Computed values

Calculations on tetragonal Ba2TiNbO6 (space group No. 123) (sheared by +3.38% between the [100] and [001] axes) with WC yield a calculated band gap of 0.00 eV.
Calculations on trigonal RbMgCrCl6 (space group No. 149) (collinear AFM, moments changing sign from one (0001) plane to the next) with B3LYP yield a highest spin moment of any atom of 2.916 μB.
Calculations on trigonal ordered Ga0.625Al0.375Te0.125Se0.875 (space group No. 156) with HSEsol yield a calculated Eg (direct) of 1.240 eV.
Calculations on RuPd3Ge2Si2 (space group P4mm) (+0.75% biaxial strain in the (001) plane) with DFT (r2SCAN) yield a net spin moment of 0.07 μB/atom.
Calculations on C7H8N4S (space group P21) with PET-MAD-S 1.6+D3(BJ) (machine-learned potential) yield a volume of 10.0 Å³/atom. Experiment gives C7H8N4S (P21) a volume of 10.49 Å³/atom (296 K, diffraction).
Calculations on orthorhombic Ti5Ga3 (space group No. 65) with DFT (PBEsol) yield a lowest zone-center optical phonon frequency (negative if imaginary) of 15.05 cm^-1.
Calculations on Na2AlNiO4 (space group P2/m) (at 4 GPa) with PBEsol+DMFT (remark: not the ground state) yield a maximum PM-phase persistent d-shell moment of 0.949 μB, a largest instantaneous d-shell magnetic moment of 1.365 μB and a mass enhancement factor of 3.588.
Calculations on orthorhombic HgGe2SnSe4 (space group No. 65) with DFT (PBEsol) yield an average DOS within approximately ±0.2 eV of the Fermi level of 0.204 states/eV per atom.